Computed values

When cubic NbCoSi (F4̄3m, No. 216) is calculated with r2SCAN meta-GGA (remark: without LO-TO splitting), the top zone-centre optical mode is 336 1/cm. We ran MACE-MPA-0 (machine-learned potential) on tetragonal SrNi₂Si₂ (I4/mmm, No. 139) ((001) biaxial strain, ε∥ = -3.6%, ε⊥ = 0) (remark: without LO-TO splitting) and found that its top zone-centre optical mode is 311 1/cm. We ran PET-OMAD-S+D3(BJ) (machine-learned potential) on orthorhombic BaCaZnBi₂ (Cmc2₁, No. 36) (remark: without LO-TO splitting) and found that its top zone-centre optical mode is 230 1/cm. When Mg2AgGaTe4 (I-42m) (+1.5% uniaxial strain along [001]) is calculated with PET-OMAD-S (machine-learned potential) (remark: without LO-TO splitting), the top zone-centre optical mode is 259 1/cm. When tetragonal Ni₅Ag (P4/mmm, No. 123) is calculated with DFT (PBEsol) (remark: without LO-TO splitting), the top zone-centre optical mode is 288 1/cm. When monoclinic AgBS₂ (C2/c, No. 15) (-2% biaxial strain parallel to (001)) is calculated with rVV10 (remark: without LO-TO splitting), the top zone-centre optical mode is 778 1/cm. We ran HSEsol on NiAu (P4/nmm) (at 8 GPa) (remark: doubtful: the run may have ended in a false, metastable or unconverged electronic or spin state; without LO-TO splitting) and found that its top zone-centre optical mode is 324 1/cm. We ran PET-OMAD-S+D3(BJ) (machine-learned potential) on InS (R-3m) (remark: without LO-TO splitting) and found that its top zone-centre optical mode is 300 1/cm. In experiments on InS (Pnnm), the highest zone-centre phonon is 317.6 cm⁻¹ (single crystal, 300 K, Raman scattering). When L12 Pt₃In is calculated with PET-OMAD-S (machine-learned potential) (remark: without LO-TO splitting), the top zone-centre optical mode is 184 1/cm. When trigonal ZrMoSe₃Te (P3m1, No. 156) (at 4 GPa) is calculated with rVV10 (remark: without LO-TO splitting), the top zone-centre optical mode is 319 1/cm. We ran rVV10 on rhombohedral ordered InSe₀.₇₅S₀.₂₅ (R3m, No. 160) ([112̄0] axis strained uniaxially by +1%) (remark: without LO-TO splitting) and found that its top zone-centre optical mode is 244 1/cm. We ran DFT (PBEsol) on trigonal Sr₂CoZnO₂Se₂ (P3m1, No. 156) (remark: not the ground state; without LO-TO splitting) and found that its top zone-centre optical mode is 621 1/cm. When TlSe3Cl (R3m) is calculated with DFT (PBEsol) (remark: without LO-TO splitting), the top zone-centre optical mode is 296 1/cm. When hexagonal HfB₂ ([112̄0] axis strained uniaxially by +1.5%) is calculated with HSE06 hybrid DFT (remark: without LO-TO splitting), the top zone-centre optical mode is 827 1/cm. When tetragonal Y₂IrCuC (P4/mmm, No. 123) is calculated with HSE06 hybrid DFT (remark: without LO-TO splitting), the top zone-centre optical mode is 856 1/cm. When monoclinic CsInSe (C2/m, No. 12) is calculated with PET-OMat-S (machine-learned potential) (remark: doubtful: it relaxed to a cell whose proportions differ from the given one's by over 8%; without LO-TO splitting), the top zone-centre optical mode is 137 1/cm. When SrAgLiGe2 (I-4m2) is calculated with r2SCAN meta-GGA (remark: without LO-TO splitting), the top zone-centre optical mode is 346 1/cm. We ran N12 on tetragonal NaBaSeF (P4/nmm, No. 129) (remark: without LO-TO splitting) and found that its top zone-centre optical mode is 282 1/cm. When Li2RuZnC6N6 (Fm-3m) is calculated with MACE-MPA-0 (machine-learned potential) (remark: without LO-TO splitting), the top zone-centre optical mode is 2149 1/cm. When cubic NbIrSi (F4̄3m, No. 216) is calculated with PBE0+SOC (remark: without LO-TO splitting), the top zone-centre optical mode is 299 1/cm. We ran MACE-MPA-0 (machine-learned potential) on rhombohedral Cu₂SnSb (R3̄m, No. 166) (keeping the Au₂SnSb lattice) (remark: without LO-TO splitting) and found that its top zone-centre optical mode is 76 1/cm. We ran DFT (PBEsol) on tetragonal MgFeNi₂C (P4/mmm, No. 123) ([100] axis strained uniaxially by -0.5%) (remark: without LO-TO splitting) and found that its top zone-centre optical mode is 615 1/cm. When rhombohedral SrNiZn₂ (R3m, No. 160) is calculated with PET-OMat-S (machine-learned potential) (remark: without LO-TO splitting), the top zone-centre optical mode is 217 1/cm. When rhombohedral ordered Ge₀.₈₇₅Si₀.₁₂₅ (R3m, No. 160) is calculated with DFT (PBEsol) (remark: without LO-TO splitting), the top zone-centre optical mode is 387 1/cm. We ran r²SCAN+rVV10 on CdI2-type GeI₂ (P3̄m1, No. 164) (+1.5% biaxial strain parallel to (0001)) (remark: without LO-TO splitting) and found that its top zone-centre optical mode is 169 1/cm. When trigonal GaPbIO₆ (P312, No. 149) is calculated with MACE-MPA-0 (machine-learned potential) (remark: without LO-TO splitting), the top zone-centre optical mode is 646 1/cm. We ran BEEF-vdW on D022 TaNi₃ (I4/mmm, No. 139) (-1.2% biaxial strain parallel to (001)) (remark: without LO-TO splitting) and found that its top zone-centre optical mode is 254 1/cm. We ran DFT (PBEsol) on hexagonal Nb₃Co₂Ga₃ (P6̄2m, No. 189) (remark: without LO-TO splitting) and found that its top zone-centre optical mode is 235 1/cm. We ran r2SCAN meta-GGA on cubic Pt₃Pb (Pm3̄m, No. 221) (keeping the Pt₃Al lattice) (remark: without LO-TO splitting) and found that its top zone-centre optical mode is 224 1/cm. When perovskite Ti₃AlC (ε = +2.25% along [110], all other strain components zero) is calculated with DFT (PBEsol) (remark: without LO-TO splitting), the top zone-centre optical mode is 706 1/cm. When hexagonal KYO₂ (P6₃/mmc, No. 194) is calculated with DFT (PBEsol) (remark: without LO-TO splitting), the top zone-centre optical mode is 507 1/cm. When cubic ordered GaSb₀.₇₅P₀.₂₅ (P4̄3m, No. 215) is calculated with DFT-LDA (remark: without LO-TO splitting), the top zone-centre optical mode is 318 1/cm.